Computed values

Within DFT-r2SCAN, Zr₅MoN₆ in C2/m is found to have an atomic volume of 11.7 Å^3/atom.
Within r2SCAN+rVV10, Na₂Ga₂SiSe₆ in I4/mcm is found to have an atomic volume of 24.6 Å^3/atom.
Within DFT-r2SCAN, RuTeSe in Pmn21 is found to have an atomic volume of 20.7 Å^3/atom.
Ca₄Al₂Sb₂Se₃ in P6₃/mmc was studied in DFT-r2SCAN, where its atomic volume equals 27.2 Å^3/atom.
Within DFT-HSE06, Li2Ag8Be5Ge4SiS20 in C2 is found to have an atomic volume of 19.5 Å^3/atom.
Hf₃TiGe₇TcF₃₂ in P1 was studied in r2SCAN+rVV10, where its atomic volume equals 14.2 Å^3/atom.
Within DFT-HSE06, AgAlGeS₄ in Pc is found to have an atomic volume of 22.8 Å^3/atom.
Within DFT-r2SCAN, CuMg8Zn6AlSe16 in I-42m is found to have an atomic volume of 24.4 Å^3/atom.
Be2SnGeP4 in P2221 was studied in r2SCAN+rVV10, where its atomic volume equals 18.5 Å^3/atom.
Rb₂ZnSiTe₂Se₂ in P4̄2₁m was studied in r2SCAN+rVV10, where its atomic volume equals 30.2 Å^3/atom.
Within DFT-PBEsol, ScWMo₂ in P4/nmm is found to have an atomic volume of 17.1 Å^3/atom.
Y4Rh3 in I-43d was studied in DFT-r2SCAN, where its atomic volume equals 22.5 Å^3/atom.
Within r2SCAN+rVV10, ZnSiF6 in R-3 is found to have an atomic volume of 10.6 Å^3/atom.
In2AlAs3 in Cc was studied in r2SCAN+rVV10, where its atomic volume equals 26.1 Å^3/atom.
Within DFT-r2SCAN, Na2PbS2 in C2/c is found to have an atomic volume of 25.0 Å^3/atom.
Zr₃AsSe in Pnma (without spin polarization) was studied in DFT-r2SCAN, where its atomic volume equals 20.1 Å^3/atom.
Within r2SCAN+rVV10, Mg₄Rh₂CuAgSb₄ in Pc is found to have an atomic volume of 20.3 Å^3/atom.
Within DFT-r2SCAN, Er5TlGa2 in I4/mcm is found to have an atomic volume of 25.6 Å^3/atom.
Within r2SCAN+rVV10, Ta₈BiTe in I4mm is found to have an atomic volume of 20.8 Å^3/atom.
LiHg₂AlO₄ in Pma2 was studied in DFT-r2SCAN, where its atomic volume equals 14.2 Å^3/atom.
Within DFT-r2SCAN, Sc4Zr5C8 in P-1 is found to have an atomic volume of 14.0 Å^3/atom.
Within r2SCAN+rVV10, Cs₃Al₁₂O₄N₁₀ in P4̄2m is found to have an atomic volume of 16.6 Å^3/atom.
Within r2SCAN+rVV10, CdS₂ in Pbca is found to have an atomic volume of 21.2 Å^3/atom.
ZrNTe in R3̄m was studied in DFT-r2SCAN, where its atomic volume equals 21.3 Å^3/atom.
α-YSF was studied in DFT-r2SCAN, where its atomic volume equals 16.2 Å^3/atom. In experiments on YSF (P63/mmc), the volume is 19.88 Å³/atom (diffraction).
Within r2SCAN+rVV10, Cd₃TeSe₂ in P3m1 is found to have an atomic volume of 30.4 Å^3/atom.
Sc₂Co₃Al₉ in C2/c was studied in DFT-r2SCAN, where its atomic volume equals 14.7 Å^3/atom.
Li₂O in Fm3̄m was studied in DFT-r2SCAN, where its atomic volume equals 8.0 Å^3/atom. Measurements on it find a volume of 8.23 Å³/atom (diffraction).
Within DFT-r2SCAN, CoPdGe2 in Pmc21 is found to have an atomic volume of 14.5 Å^3/atom.
Within r2SCAN+rVV10, Ba₇Al₂Se₉ in P312 is found to have an atomic volume of 35.7 Å^3/atom.
ZrNiSi₂ in P4/nmm was studied in DFT-r2SCAN, where its atomic volume equals 15.2 Å^3/atom.
Within r2SCAN+rVV10, LiInO₂ in Pnma is found to have an atomic volume of 10.9 Å^3/atom.